Computed values

With MACE-MPA-0 (machine-learned potential), we obtain for CdTiAlGa (Pmm2) an average volume per atom of 16.9 Å^3/atom.
Calculations on a neutral niobium-site vacancy in Hf₅NbN₆ (No. 187) (48-site supercell, all Δμ = 0 relative to the elemental phases) with PET-OMAD-S (machine-learned potential) yield a ΔE_f of 3.04 eV.
With r2SCAN+SOC, we obtain for SrAu₂Ga(11-20) surface (No. 194) (film 11.3 angstroms in thickness) a work function of 3.62 eV.
Calculations on CoNi4 (C2/m) with MEAM (force field) yield a bulk modulus B of 199 GPa.
With SevenNet-0 (machine-learned potential), we obtain for Rb₂OsO₂F₄ (No. 12) an average volume per atom of 17.1 Å^3/atom.
With PET-OMat-S (machine-learned potential), we obtain for WRu3Si2 (P4/mmm) a Hill shear modulus of 124.7 GPa, a Young's modulus (Voigt–Reuss–Hill average) of 323.3 GPa, an elastic stiffness constant C11 of 483.9 GPa, an elastic stiffness constant C12 of 124.2 GPa, an elastic stiffness constant C13 of 186.0 GPa and an elastic stiffness constant C33 of 421.3 GPa.
Calculations on CuGe₃As₄(110) surface (No. 31) (film 10.4 angstroms in thickness) with SCAN+rVV10 yield a calculated E_gap of 0.19 eV.
With hybrid DFT (HSE06), we obtain for tellurium-site chlorine in Ge₇S₂Se₄Te (No. 160) (1 out of 4) a calculated largest gap near E_F of 0.537 eV and a calculated HOMO-LUMO gap of 0.000 eV.
Calculations on a thin film exposing the (11-20) face of FrLuSe₂ (around 8 Å in thickness, indices relative to the ordered structure's axes, outermost Fr exchanged for Tl) with BEEF-vdW yield a calculated smallest valence-to-conduction band gap at the same k-point of 1.491 eV.
With PET-OMat-S (machine-learned potential), we obtain for HfZr2Ni4Ge2Si2 (Immm) an average volume per atom of 14.7 Å^3/atom.
Calculations on the (100) surface of PdPtGe (P4/nmm) (5.7 Å film) with MS-B86bl (remark: doubtful: it includes the strain energy of another functional's geometry) yield a surface energy γ of 1.37 J m⁻².
With HISS, we obtain for selenium-site sulfur (next to 2 Cd and 2 Zn) in Cd₂Hg₂ZnSe₅ (No. 119) (20% S substitution) a calculated largest gap near E_F of 1.169 eV and a calculated HOMO-LUMO gap of 1.169 eV.
Calculations on CsMgTlCl₆ (No. 149) with hybrid DFT (HSE06) yield a lattice parameter along the a axis of 6.684 Å, a lattice parameter c of 7.837 Å, a theoretical density of 3.145 g/cm3, an average nearest-neighbor distance of 2.640 Å and a shortest interatomic distance of 2.521 Å.
With hybrid DFT (HSE06), we obtain for oxygen-site selenium (site 1 of 3) in a sheet of AsO₂ (1 out of 16) (remark: doubtful: it includes the strain energy of another functional's geometry) a substitutional energy of 1.80 eV.
With DFT (r2SCAN), we obtain for Co₅Pt₃Ni₆ (No. 156) a DOS near E_F (about ±0.4 eV) of 1.002 states/eV per atom, a spin polarization near the Fermi level of -70.65 % and a maximum site-projected spin moment of 2.018 μ_B.
With DFT-PBEsol, we obtain for NiWO₄(110) surface (No. 13) (film 7.1 angstroms in thickness) (remark: not the ground state) an average nearest-neighbor distance of 1.862 Å, a height difference between the highest and lowest nuclei in the film of 8.264 Å and a shortest interatomic distance of 1.699 Å.
In experiments on bulk YbPtGe (Pnma), the band gap is 0 eV (a metal, no gap). Calculations on YbPtGe(001) surface (No. 62) (film 11.2 angstroms in thickness) with hybrid DFT (HSE06) yield a calculated E_gap of 0.00 eV.
With PET-OMat-S (machine-learned potential), we obtain for Ta substituting for Zr (7-fold site) in Zr5Ge4 (P63/mcm) (1 in 20) a substitutional energy of 1.13 eV.
With vdW-DF-cx, we obtain for selenium-site bismuth in Ta₂CrS₅Se (No. 8) (1 out of 4) (remark: doubtful: it includes the strain energy of another functional's geometry) a substitutional energy of 1.50 eV.
With DD-RSH-CAM, we obtain for HfSnS₄ (No. 164) a calculated largest gap near E_F of 2.084 eV and a calculated HOMO-LUMO gap of 2.084 eV.
With LDA+U, we obtain for LaYNi₂O₅ (No. 6) a ΔE_mix vs. P42/m La₂Ni₂O₅ and P42/m Y₂Ni₂O₅ of 13.56 meV per atom.
Calculations on V substituting for Ta in AlB2-type TaB2 (P6/mmm) (1 in 8) with WC yield a DOS near E_F (about ±0.4 eV) of 0.327 states/eV per atom.
With hybrid DFT (HSE06), we obtain for a thin film exposing the (0001) face of Ni₂Sn₃ (t ≈ 11 Å, outermost Ni atoms replaced with Pd) a DOS near E_F (about ±0.2 eV) of 0.420 states/eV per atom.
Calculations on Pt₅Sn(100) surface (No. 65) (film 10.0 angstroms in thickness) with DFT-PBEsol yield a surface energy γ of 1.77 J m⁻².